## trigonal Pb5CdSe3Te3 (P3m1)
DFT (PBEsol) results
average volume per atom: 29.7 Å^3/atom

## trigonal CaAg2S2 (calcium silver sulfide) (P-3m1)
WC results
average volume per atom: 20.1 Å^3/atom

## cubic MgZrIrIn intermetallic (F-43m), -1.5% (001) biaxial strain
HSE06 hybrid DFT results
average volume per atom: 17.7 Å^3/atom

## monoclinic In3Se2S2 (C2/m), -3% (001) biaxial strain
DFT (PBEsol) results
average volume per atom: 22.5 Å^3/atom

## stannite Cu2HgGeS4
DFT (PBEsol) results
average volume per atom: 19.5 Å^3/atom
measured: volume = 19.84 Å³/atom (diffraction)

## monoclinic PbBiF5 (lead bismuth fluoride) (C2/c)
r2SCAN meta-GGA results
average volume per atom: 21.0 Å^3/atom

## orthorhombic TaNb3Mo4 intermetallic (Pmmm)
HSE12s results
average volume per atom: 16.4 Å^3/atom

## ScZrAl4 (F-43m)
HSE06 hybrid DFT results
average volume per atom: 17.8 Å^3/atom

## orthorhombic HfZrO4 (hafnium zirconium oxide) (Pmmn), superlattice with a 2 + 2 repeat
DFT (PBEsol) results
average volume per atom: 11.0 Å^3/atom

## AgAl (Cmcm)
HISS+SOC results
average volume per atom: 17.0 Å^3/atom
measured: AgAl (R-3m): volume = 17.18 Å³/atom (diffraction)

## monoclinic Au2CdSiSe2Te2 (C2)
SevenNet-0+D3(BJ) (machine-learned potential) results
average volume per atom: 25.9 Å^3/atom

## BiIn3Se6 (Pm)
PET-OMat-S+D3(BJ) (machine-learned potential) results
average volume per atom: 25.8 Å^3/atom

## hexagonal KScO2 (potassium scandium oxide) (P6_3/mmc)
DFT-LDA results
average volume per atom: 12.9 Å^3/atom

## trigonal Ga2AlBP4 (P3m1), -1.5% (10-10) biaxial strain
HSE06 hybrid DFT results
average volume per atom: 17.8 Å^3/atom

## trigonal Li2ZrF6
r2SCAN+D3(BJ)-ATM results
average volume per atom: 10.8 Å^3/atom
measured: volume = 11.12 Å³/atom (diffraction)

## FeB-type TiSi
CHGNet 0.3.0 (machine-learned potential) results
average volume per atom: 14.8 Å^3/atom